Q: What does r2SCAN+rVV10 give for K2TlInSe4 [I-4]?
A: The volume is 32 Å³/atom.

Q: What does r2SCAN give for ScHfIr4Si2 [Amm2]?
A: The volume is 15 Å³/atom.

Task: estimate the r2SCAN+rVV10 result for C17H13F3O2S [P-1].
Answer: volume 10 Å³/atom

Task: estimate the r2SCAN result for PrSn3 [Pm-3m].
Answer: volume 27 Å³/atom
Experimentally, it has a volume of 26.22 Å³/atom (diffraction).

Task: estimate the r2SCAN result for Ir2TaIn [P4/mmm].
Answer: volume 16 Å³/atom

Task: estimate the r2SCAN+rVV10 result for PbInSe2 [Cm].
Answer: volume 29 Å³/atom

Q: What does r2SCAN give for MgPdCuAu [Pmmm]?
A: The volume is 15 Å³/atom.

Q: What does r2SCAN give for DyHoMgS4 [Imma]?
A: The volume is 24 Å³/atom.

Q: What does r2SCAN give for Np(SeO3)2 [P21/c]?
A: The volume is 15 Å³/atom.
Experiment gives it a volume of 14.45 Å³/atom (296 K, diffraction).

Task: estimate the r2SCAN result for Sr5Cu2Zn5 [C2/m].
Answer: volume 27 Å³/atom

Task: estimate the r2SCAN+rVV10 result for Ba5Cu2S6 [Pbam].
Answer: volume 28 Å³/atom

Q: What does r2SCAN give for Ba2Ni3Si5 [Ibam]?
A: The volume is 20 Å³/atom.